Mg3ZnO4 (magnesium zinc oxide) in P-43m, #215, P_{O} defect, 1 out of 16; MACE-MPA-0 (machine-learned potential); substitution energy: 6.29 eV
RbLiTeCl6 in P312, #149; PBEsol; volume: 30.5 Å³/atom
diiron phosphide in Pnma, #62, (001) face, film 12.9 angstroms in thickness; r2SCAN; calculated band gap: 0.00 eV [experiment: bulk Fe2P (P-62m): band gap = 0 eV (metallic, no gap)]
Y2Pt6P (yttrium platinum phosphide) in R-3m, #166, (0001) face, film 17.0 angstroms in thickness; HSE06; calculated band gap: 0.00 eV
TiRhPtZn in I-4m2, (100) surface, 8.0 Å film; vdW-DF2; calculated band gap: 0.00 eV
Ba2CaTeO6 in Fm-3m, #225, (110) face, film 5.9 angstroms in thickness; HSE06; mean distance to the nearest neighbour: 2.089 Å; distance between the film's outermost nuclei: 5.025 Å; shortest distance between two atoms: 1.862 Å
Zr2VCo2Cu in C2/m; PBEsol+SOC; density of states within about 0.4 eV of the Fermi level: 1.111 states/eV per atom
SrTe2 (strontium telluride) in I4/mcm, #140, Vac_{Sr}⁰ defect, Te-rich environment, 48 atoms per supercell; PET-MAD-S 1.6 (machine-learned potential); formation energy: 0.75 eV
CaMgSi2P4 in I-4, #82; TASK (remark: doubtful); electron effective mass: 0.75 m_e
Cd5STeSe3 in Cm, #8; r2SCAN; density of states within about 0.4 eV of the Fermi level: 0.255 states/eV per atom
Mg3Ir2Ag intermetallic in P4/mmm, #123, (110) face, film 9.0 angstroms in thickness; HSE06; calculated band gap: 0.00 eV
Ti3Pt2Si3 (titanium platinum silicide) in Cmcm, #63, Ta_{Ti} defect (15-fold site), 1 out of 18; r2SCAN-L; density of states within about 0.4 eV of the Fermi level: 0.570 states/eV per atom
orthorhombic beryllium silicon nitride in Pna2_1, #33, Cl_{N} defect (site 1 of 2), 3.12% Cl substitution; DD-r2SCANH (remark: doubtful); calculated widest gap near the Fermi level: 3.650 eV
NiCu2Sn4 intermetallic in C2/m, #12, (010) face, film 10.3 angstroms in thickness; HSE12 (remark: doubtful: it includes the strain energy of another functional's geometry); surface energy: 0.88 J/m2
thortveitite (scandium disilicate) in C2/m, #12; DD-r2SCANH; calculated widest gap near the Fermi level: 7.844 eV; calculated gap between filled and empty levels: 7.844 eV
LaCoSb2 (lanthanum cobalt antimonide) in P4/nmm, #129, (100) face, film 4.3 angstroms in thickness; PBEsol; magnetic moment: 0.00 μB/atom
IrPd8 in I4/mmm; BLYP; density of states within about 0.2 eV of the Fermi level: 2.040 states/eV per atom
L12 TiRh3, Sb_{Rh} defect, 1 out of 24; PBEsol; substitution energy: -0.76 eV
Hf6PdAs2 in P31m, neutral As vacancy, 27-atom cell; r2SCAN+rVV10; density of states within about 0.4 eV of the Fermi level: 0.708 states/eV per atom
Nb6MoRu intermetallic in I4/mmm, #139, (100) face, film 4.5 angstroms in thickness; PBEsol; calculated band gap: 0.00 eV
InAl3PAs3 in P3m1, neutral As vacancy (site 4 of 6), 48-atom cell; r2SCAN (remark: doubtful); net spin moment of the cell: 0.333 μB; largest spin moment on one atom: 0.044 μB
Hf6ZnSn2 intermetallic in P-62m, #189; PBEsol; density of states within about 0.2 eV of the Fermi level: 0.792 states/eV per atom; shear modulus (Hill average): 65.45 GPa; Young's modulus (Hill average): 167.1 GPa; elastic constant C11: 216.8 GPa; elastic constant C12: 81.56 GPa; elastic constant C13: 94.49 GPa
In2Ga3As3Sb2 in Cm, #8, Sn_{As} defect (site 1 of 3), 1 out of 9; PET-OMat-S+D3(BJ) (machine-learned potential); substitution energy: 0.77 eV
Li4ZnN2 (lithium zinc nitride) in R-3m, #166, (11-20) face, film 9.0 angstroms in thickness; LDA (remark: doubtful: it includes the strain energy of another functional's geometry); surface energy: 0.95 J/m2